Computed values

| compound | space group | case | functional | remark | result | measured |
|---|---|---|---|---|---|---|
| Sn3Ge2Si | I-4m2 | (1 0 0) surface, d_slab = 8.6 Å, hydrogen termination | r2SCAN+D3(BJ) | - | calculated minimum direct energy gap 1.157 eV | - |
| Ga3Al2As3Sb2 | Cm | (0 1 0) surface, t_film = 8.3 Å | HISS+SOC | - | calculated minimum direct energy gap 1.853 eV | - |
| ZnBr2 | I-42d | (1 1 0) surface, t_film = 8.2 Å | HSE12 | - | calculated minimum direct energy gap 4.913 eV | - |
| RbHS | Cmcm | (100) surface, 12.2 Å film | PBEsol | - | calculated minimum direct energy gap 2.904 eV | - |
| ScIn2AlN4 | R3m | (11-20) surface, t_film = 7.9 Å | HSE06 | doubtful: the k-mesh, or the interpolation on it, may be too coarse | calculated minimum direct energy gap 0.336 eV | - |
| In3GaSe3S | Pm | sheet, 1L nanosheet | HSE06+D3(BJ) | - | calculated minimum direct energy gap 2.509 eV; harmonic mean of the directional hole effective masses 3.734 m_e | - |
| clinopyroxene CaZnGe2O6 | C2/c | - | PBEsol | - | calculated minimum direct energy gap 2.576 eV | - |
| In3GaAsSb3 | R3m | (11-20) surface, t_film = 6.7 Å | PBEsol | doubtful: the gap is so narrow that the bands may be crossed or inverted | calculated minimum direct energy gap 0.493 eV | - |
| Cs2TiClBr5 | I4mm | - | HSE06 | - | calculated minimum direct energy gap 2.825 eV | - |
| KCuH2 | C2/m | (1 1 0) surface, t_film = 8.3 Å | r²SCAN | - | calculated minimum direct energy gap 2.092 eV | - |
| KH2N | P2_12_12 | (0 1 0) surface, t_film = 10.5 Å | HSE12s | - | calculated minimum direct energy gap 3.077 eV | - |
| PdTl2Br2Cl4 | I4/mmm | - | PBEsol | - | calculated minimum direct energy gap 0.545 eV | - |
| Sr3SeTe2 | Immm | - | r²SCAN | - | calculated minimum direct energy gap 2.716 eV | - |
| ZrSn3Se8 | P2/m | sheet, 1L nanosheet | HSE06+D3 | - | calculated minimum direct energy gap 0.977 eV | - |
| CdHgTe2 | P2_1/c | sheet, 2L | HSE12 | - | calculated minimum direct energy gap 1.761 eV | - |
| PbZnTe2 | P3m1 | - | HSE06+D3 | - | calculated minimum direct energy gap 0.725 eV; harmonic mean of the directional hole effective masses 0.272 m_e | - |
| MgPbS2 | R-3m | (11-20) surface, t_film = 7.8 Å | HSE06 | - | calculated minimum direct energy gap 2.917 eV | - |
| Tl5BiSe4 | C2/m | (0 1 0) surface, t_film = 6.4 Å | HSE06 | - | calculated minimum direct energy gap 0.290 eV | - |
| Cu2SnS3 | Fdd2 | (0 1 0) surface, t_film = 11.4 Å | HSE06 | - | calculated minimum direct energy gap 0.969 eV | - |
| SnZrBr6 | C2/m | sheet, 1 layer | GW (G₀W₀@r2SCAN) | - | calculated minimum direct energy gap 3.983 eV | - |
| CsSnSb | P63mc | - | SCAN+rVV10 | - | calculated minimum direct energy gap 0.426 eV | - |
| GaAl2N3 | P31m | (10-10) surface, 14.1 Å film | sX-LDA | - | calculated minimum direct energy gap 3.514 eV | GaAl2N3 (alloy, P63mc): band gap 4.87 eV (film, optical transmittance and reflectance) |
| AgInTe2 | Pna21 | (010) surface, 13.6 Å film | r2SCAN+D3(BJ)-ATM | - | calculated minimum direct energy gap 1.253 eV | bulk AgInTe2 (I-42d): smallest direct gap 1.12 eV (300 K, absorption) |
| LiSbF6 | R-3 | (10-10) surface, 4.5 Å film | MGGAC | - | calculated minimum direct energy gap 1.373 eV | - |